DFT results

Compound	Symmetry	Theory	Remark	Result	experimental value
PdO	Fm3̄m	r²SCAN	-	formation energy per atom -0.17 eV atom⁻¹	PdO (P42/mmc): formation enthalpy = -116 kJ/mol (298 K, Kubaschewski thermochemical tables)
ZrV₂O₆	Pnma	r2SCAN+U	the magnetic order is undecided	maximum local moment m_max 0.79 μ_B; saturation magnetic polarisation Js 0.25 T; energy advantage of parallel spin alignment over the best alternative arrangement 0.0 meV per magnetic atom	-
MoAu3P2	Cm	r2SCAN+rVV10	-	atomic volume 16.2 Å^3/atom	-
MnScThO5	I4mm	r2SCAN+U	-	density 6.98 g/cm³; E_hull (compound itself excluded from the hull) 232 meV/atom	-
PaSc₃Ir₃PtSb₃Te	R3m	r²SCAN	-	G 56 GPa; elastic modulus 147 GPa	-
CuW₂O₆	P4/mmm	r²SCAN	-	atomic volume 12.9 Å^3/atom	-
Zr2Ge3	Pmma	r²SCAN	-	formation energy per atom -0.72 eV atom⁻¹	-
Cu₅AlO₄	P1	r²SCAN	-	calculated band gap Eg 0.00 eV	-
SbSiSe₄	P1̄	r2SCAN+rVV10	-	atomic volume 29.1 Å^3/atom	-
Mg₂(CH₂O₂N)(BO₃)	P2₁	r2SCAN+rVV10	-	magnetic moment per atom 0.00 Bohr magnetons per atom	-
SrCaFe(PO4)2	P-1	r2SCAN+U	the crystal is unstable	decomposition energy per O₂ released 5.94 eV per molecule	-
ScWP₂	P1	r2SCAN+rVV10	-	formation energy per atom -0.99 eV atom⁻¹	-
MgMn4Ge3	Pnma	r²SCAN	-	magnetic moment per atom 0.85 Bohr magnetons per atom	-
BaCoGaN2	P21	r²SCAN	-	maximum local moment m_max 1.55 μ_B; saturation magnetic polarisation Js 0.00 T; energy advantage of parallel spin alignment over the best alternative arrangement -26 meV per magnetic atom	-
CeMnCl₃F₃	Cc	r2SCAN+U	-	energy of the lowest non-altermagnetic order relative to the lowest altermagnetic order -2.2 meV per magnetic atom	-
Cu4MoO5	C2/m	r²SCAN	-	formation energy per atom -1.11 eV atom⁻¹	-